Simulation summary

With DFT-PBEsol, we obtain for ZrAgGa2 (space group P4/mmm) an average volume per atom of 17.1 Å³ per atom.
Calculations on InGa5AlP7 (space group R3m) with r2SCAN+SOC yield an average volume per atom of 21.0 Å³ per atom.
With DFT-HSE06, we obtain for hexagonal RbScO₂ (space group No. 194) (at 3 GPa) an average volume per atom of 14.2 Å³ per atom. Experimentally, RbScO2 (P63/mmc) at ambient pressure has a volume of 14.63 Å³/atom (diffraction).
Calculations on monoclinic Ba₂Ca₂Au₄As₃P (space group No. 8) (at 3 GPa) with r2SCAN+SOC yield an average volume per atom of 23.2 Å³ per atom.
With DFT-HSE06, we obtain for SiGe9 (space group I-4m2) (-1.6% uniaxial strain along [110]) an average volume per atom of 22.5 Å³ per atom.
With DFT-PBEsol, we obtain for monoclinic Au₃Co₂NiO₆ (space group No. 12) (remark: not the ground state) an average volume per atom of 10.9 Å³ per atom.
With DFT-HSE06, we obtain for tetragonal Nb₄Ni₄SiGe₃ (space group No. 107) (+0.75% uniaxial strain along [110]) an average volume per atom of 14.0 Å³ per atom.
Calculations on tetragonal ScGe₂TaO₈ (space group No. 82) with PET-MAD-S 1.6 (machine-learned potential) yield an average volume per atom of 10.0 Å³ per atom.
Calculations on CaY2AlO (space group P4/mmm) with DFT-r2SCAN yield an average volume per atom of 21.3 Å³ per atom.
With GFN1-xTB (tight binding), we obtain for PtS (space group P42/mmc) (remark: doubtful: it relaxed to a cell whose proportions differ from the given one's by over 8%) an average volume per atom of 18.6 Å³ per atom. Measurements on it find a volume of 18.36 Å³/atom (diffraction).
With r2SCAN+rVV10, we obtain for orthorhombic PdPtSi₂ (space group No. 26) an average volume per atom of 14.8 Å³ per atom.
Calculations on rhombohedral Na₂HfSeO₆ (space group No. 148) with DFT-PBEsol yield an average volume per atom of 10.9 Å³ per atom.
Calculations on monoclinic Fr₄Ag₃AuS₄ (space group No. 12) with DFT-r2SCAN yield an average volume per atom of 35.7 Å³ per atom.
With DFT-r2SCAN, we obtain for trigonal NiCuSb₂ (space group No. 164) (-1% biaxial strain in the (11-20) plane) an average volume per atom of 18.1 Å³ per atom. As measured, unstrained NiCuSb2 (P-3m1) has a volume of 18.26 Å³/atom (diffraction).
Calculations on orthorhombic In₂GaP₃ (space group No. 36) with PET-MAD-S 1.6 (machine-learned potential) yield an average volume per atom of 23.8 Å³ per atom.
With MACE-MPA-0 (machine-learned potential), we obtain for Ba3GaO5 (space group I4/mcm) an average volume per atom of 18.1 Å³ per atom.